DFT results

At the r2SCAN's bands with HSE06's correction to the gap (with spin-orbit coupling) level, SnGe3O8 (Cmmm) (temperature: 300, carriers: electrons, doping: 19) shows a calculated Eg (with SOC) of 3.27 eV.
At the the bands' velocities (r2SCAN, with PBEsol's spin-orbit correction) level, Hf2BeB3 (Pmm2) shows a plasma frequency ωp (r²SCAN, with any spin-orbit correction) of 5.35 eV.
According to Boltzmann transport at a constant relaxation time (r2SCAN's bands fitted to HSE06's, with spin-orbit coupling), orthorhombic diantimony tritelluride (Sb2Te3) (Pnma) (temperature: 600, bands: hse06, doping: 19) has a Seebeck coefficient at 600 K and an electron concentration of 10¹⁹ cm⁻³ in the constant relaxation time approximation of -299 μV/K, a conductivity mass of electrons (n = 10¹⁹ cm⁻³, T = 600 K) of 0.26 m_0, a Nv*K* for 10¹⁹ electrons/cm³ at T = 600 K of 2.8, an n-type PF_max (600 K, τ = 10 fs) of 14.2 μW/(cm K²), a (S²σ)_max for electron doping along the highest-PF axis (CRTA, τ = 10 fs, T = 600 K) of 29.9 μW/(cm K²) and a peak σS² along the most favorable axis relative to σS² along the least favorable axis at equal n-type doping (600 K) of 7.0.
At the r2SCAN+U level, CaMnO3 (Pnma) shows a formation energy per atom of -2.54 eV per atom. In experiments on it, the formation enthalpy is -1238 kJ/mol (powder).
At the RPBE level, orthorhombic Mn1 Pd2 (Immm) (compare: structure) shows a GGA-RPBE atomic volume of 15.50 Å³ per atom, a RPBE enthalpy of formation ΔHf at 0 K of -0.293 eV per atom and a RPBE max. site moment of 3.93 μ_B.
At the hybrid DFT (HSE06) level, triclinic Ba1 O16 Si4 Sr7 (P1) shows a calculated band gap of 6.37 eV.
At the DFT (r2SCAN) level, tetragonal Ru4 Si3 Zn1 (P4/mmm) shows a density ρ of 9.20 g/cm3, an energy above the lowest-energy combination of other phases of 7 meV atom⁻¹, an energy of cohesion of 5.63 eV per atom and a density of states at the Fermi energy of 0.44 per eV per atom.
According to DFT (r2SCAN), cubic Al1 Pt1 Si1 (F-43m) has a formation energy per atom of -0.80 eV per atom.
At the HSE06 with spin-orbit coupling where it matters, at 300 K level, rhombohedral lanthanum mononitride (LaN) (R3m) shows a hole density-of-states effective mass (HSE06) of 1.67 m_0.
At the DFT (r2SCAN) level, tetragonal Co2 Ga4 Mn1 (P4/mmm) shows a density ρ of 7.85 g/cm3, an energy above the lowest-energy combination of other phases of 31 meV atom⁻¹, an energy of cohesion of 3.62 eV per atom and a density of states at the Fermi energy of 0.34 per eV per atom.
At the r2SCAN+rVV10 level, trigonal Hg2 I2 Mg2 Te3 (P-3m1) shows a density ρ of 6.10 g/cm3, an energy above the lowest-energy combination of other phases of 100 meV atom⁻¹ and an energy of cohesion of 2.33 eV per atom.
According to DFT (r2SCAN), rhombohedral Hf1 Mo3 Ti4 (R-3m) has a density ρ of 8.10 g/cm3, an energy above the lowest-energy combination of other phases of 26 meV atom⁻¹, an energy of cohesion of 5.32 eV per atom and a density of states at the Fermi energy of 1.09 per eV per atom.
According to DFT (r2SCAN), MnCuSb (F-43m) has a density ρ of 7.08 g/cm3, an energy above the lowest-energy combination of other phases of 28 meV atom⁻¹, an energy of cohesion of 3.35 eV per atom and a density of states at the Fermi energy of 0.09 per eV per atom.
According to DFT (r2SCAN), a monoclinic Ca1 Fe1 Mg1 O6 Pr1(11-2) slab (P21) (remark: may be polar) has a surface energy of 1.33 J m-2.
According to DFT (r2SCAN), a cubic Mg31 O32 Zn1(100) slab (Pm-3m) has a surface energy of 1.08 J m-2.
At the DD-RSH-CAM with spin-orbit coupling level, BaO3 (Aea2) shows a calculated Eg^dir − Eg (DD-RSH-CAM) of 0.00 eV.